Simulation summary

With optB88-vdW, we obtain for In2SSe2 (space group No. 12) a calculated band gap of 0.53 eV. Calculations on strontium monoaluminate (space group No. 62) (under 5 GPa pressure) with SevenNet-0 (machine-learned potential) yield a V/N of 10.2 A^3/atom. In experiments on SrAl2O4 (P21) at ambient pressure, the volume is 13.71 Å³/atom (diffraction). With r2SCAN meta-GGA, we obtain for TiMoSi2 (space group No. 25) an electronic DOS in a window of about ±0.2 eV centered on the Fermi energy of 0.429 states/eV per atom, a mean Fermi velocity ⟨vF⟩ of 5.542 10⁵ m/s, a Drude plasma energy ħω_p averaged over directions of 5.444 eV and a ρ0λ averaged over transport directions of 11.13 10⁻¹⁶ Ω m². With r2SCAN+D3(BJ), we obtain for Ti3PtS4Se2Te2 (space group No. 1) (remark: without LO-TO splitting) an ω_max(Γ) of 379 1/cm. Calculations on V3Mo2 (space group No. 166) (-1.5% uniaxial strain parallel to [0001]) with GGA-PBEsol (remark: without LO-TO splitting) yield an ω_max(Γ) of 278 1/cm. With HSE06 hybrid DFT, we obtain for W5TaN6 (space group P3m1) an electronic DOS in a window of about ±0.4 eV centered on the Fermi energy of 0.550 states/eV per atom. Calculations on dizirconium carbide (space group No. 162) with r2SCAN meta-GGA yield an electronic DOS in a window of about ±0.2 eV centered on the Fermi energy of 0.951 states/eV per atom. Calculations on Sr4SnTe5 (space group No. 139) with HSE06 hybrid DFT yield a V/N of 36.5 A^3/atom. Calculations on ScYTl2Te3S (space group No. 6) with r2SCAN meta-GGA yield a wavenumber of the lowest-lying optical phonon at the Brillouin zone centre (negative if imaginary) of 26.88 1/cm. Calculations on BaAuGa2Si (space group No. 107) with PET-OMat-S (machine-learned potential) yield a c44 of 40.43 GPa, a ν (Hill average) of 0.264, a longitudinal wave velocity of the polycrystalline aggregate of 3.590 km/s, a polycrystalline transverse sound velocity of 2.034 km/s and a θD from elastic constants of 238.1 K. With SG4, we obtain for Cs2FBr (space group No. 166) a V/N of 36.0 A^3/atom. With GGA-PBEsol, we obtain for La2AsTe (space group No. 123) an enthalpy of formation of -1.57 eV atom⁻¹. Calculations on Sc2Ni4BCSi2 (space group No. 38) with PET-OMat-S (machine-learned potential) (remark: without LO-TO splitting) yield an ω_max(Γ) of 599 1/cm. Calculations on ZrRuIr6 (space group No. 123) with MACE-MPA-0 (machine-learned potential) yield an enthalpy of formation of -0.32 eV atom⁻¹. With r2SCAN+D3(BJ)-ATM, we obtain for Ta2V5 (space group No. 139) (fixed Ta2Nb5 cell) a calculated band gap of 0.00 eV. Calculations on Zn2Si (space group No. 225) with vdW-DF2 yield a K0 of 43 GPa.